Calculated properties

montroydite (HgO) (Pnma), -2.4% biaxial strain in the (010) plane / r²SCAN+D3(BJ) / E(ε) − E(0): 9.085 meV per atom / mean in-plane stress (negative in compression): -3.903 GPa
barium ruthenate (#186), (10-10)-plane biaxial strain: +1.5% / DFT (r2SCAN) / unit-cell edge length c: 5.151 Å / density: 6.396 g/cm^3 / mean distance to the closest neighbouring atom: 2.153 Å / shortest O–X distance (X in the first shell): 1.993 Å / longest O bond length in the first coordination shell: 2.018 Å / relative change in the (10-10) interplanar spacing: -0.773 %
TiMoCo<sub>6</sub> (#123), P4/mmm ordering, 33% unlike pairs / GAM / density of electronic states g(E) within roughly 0.4 eV on either side of the Fermi level: 1.214 states/eV per atom
Cd<sub>2</sub>Hg<sub>4</sub>S<sub>3</sub>Se<sub>3</sub> (#8), (100)-plane biaxial strain: -0.8% / DFT (r2SCAN) / E(ε) − E(0): 0.497 meV per atom / mean in-plane stress (negative in compression): -0.326 GPa
ordered MnSi<sub>0.5</sub>Ge<sub>0.5</sub> (#4), (001)-plane biaxial strain: +0.8% / DFT (r2SCAN) (remark: doubtful) / atomic volume: 12.8 Å3/atom
AlBr2I (C2/m) / DFT (r2SCAN) (remark: doubtful) / m<sub>h</sub>* (harmonic average over directions): 1.761 m0
B19 WIr, under uniaxial strain of -1.2% in the [001] direction / hybrid DFT (HSE06) / atomic volume: 14.6 Å3/atom; vs lab value: unstrained WIr (Pmma): volume 14.78 Å³/atom (diffraction)
Rb<sub>2</sub>TiWN<sub>4</sub> (#82) / MACE-MPA-0 (machine-learned potential) (remark: doubtful: the cell is unstable against strain in DFT) / C<sub>44</sub>: 3.29 GPa / ν<sub>H</sub>: 0.421
MgCdAgInS<sub>4</sub> (#8), applied [001]–[010] shear of +3.6% / MS0 / absorption edge at α = 10 μm⁻¹: 3.279 eV / power reflection coefficient at 589 nm: 17.75 % / n(589 nm): 2.441 / optical constant k at λ = 589 nm: 0.171 / n(193 nm): 2.217 / optical constant k at λ = 193 nm: 1.278
Nb2Mn3Pt (P63/mmc) / hybrid DFT (HSE06) / density of electronic states g(E) within roughly 0.4 eV on either side of the Fermi level: 0.566 states/eV per atom
Sc<sub>5</sub>Tl<sub>3</sub> (#123) / TM / density of electronic states g(E) within roughly 0.2 eV on either side of the Fermi level: 1.183 states/eV per atom
Ru<sub>3</sub>Pt<sub>2</sub>Ni (#12) / hybrid DFT (HSE06) (remark: without LO-TO splitting) / maximum zone-center phonon frequency (no LO-TO splitting): 252 cm-1